Crystal	Symmetry	System	Method	Remark	Result	measured
Cu2ZnSiS2Se2	Fmm2	-	DFT-LDA	-	theoretical band-gap energy 0.65 eV	-
PbZn2SnSe4	Pmmm	-	DFT-LDA	doubtful: it includes the strain energy of another functional's geometry	formation enthalpy -0.30 eV per atom	-
Cu2HgSnS4	I-42m	P = 2 GPa	DFT (PBEsol)	-	R(589 nm) 27.97 %; real refractive index (589 nm) 2.889; absorption index k at 589 nm 0.959; real refractive index (193 nm) 2.047; absorption index k at 193 nm 1.844	-
HfSc5Ru8In2	P2/m	-	N12	doubtful: the cell isn't fully relaxed	formation enthalpy -0.44 eV per atom	-
AgCrP2S6	P2/c	+2.4% uniaxial strain along [001]	r2SCAN+rVV10	not the ground state	mean atomic volume 20.6 Å³/atom	unstrained AgCrP2S6 (P2/c): volume = 20.32 Å³/atom (diffraction)
Ni2AuZn	P4/mmm	-	LDA (VWN)	-	electronic DOS in a window of about ±0.2 eV centered on the Fermi energy 1.149 states/eV per atom; average Fermi velocity 2.458 10⁵ m/s; largest on-site spin moment 0.000 Bohr magnetons	-
bismuthinite (Bi2S3)	Pnma	-1% uniaxial strain along [001]	r2SCAN+D3(BJ)	-	average electron effective mass 0.50 mₑ	Bi2S3 (Pnma): electron mass = 0.76 m_e (polycrystal, 3.4e+19 carriers per cm³, 295 K)
ZnRhSi2	Pmmn	-	HSEsol	-	electronic DOS in a window of about ±0.2 eV centered on the Fermi energy 0.241 states/eV per atom	-
antimonyl bromide (SbOBr)	P4/nmm	(001) plane strained biaxially by +4.5%	HSE12	-	theoretical band-gap energy 2.27 eV	-
FeSi2	Cmce	+3% biaxial strain in the (100) plane, other dimensions held	PET-MAD-S 1.6 (machine-learned potential)	-	strain energy 27.28 meV per atom; average of the two in-plane principal stresses (tension taken as positive) 11.45 GPa	-
Ga5Al2Sb7	I-4m2	uniaxial strain ∥ [001]: -2.4%	DFT (PBEsol)	-	mean atomic volume 28.5 Å³/atom	-
Pd8Sn2Bi	C2/m	uniaxial strain ∥ [100]: +1.6%	DFT (PBEsol)	-	electronic DOS in a window of about ±0.4 eV centered on the Fermi energy 0.472 states/eV per atom; strain energy 0.990 meV per atom; stress along the uniaxial loading direction (positive for tension) 1.259 GPa	-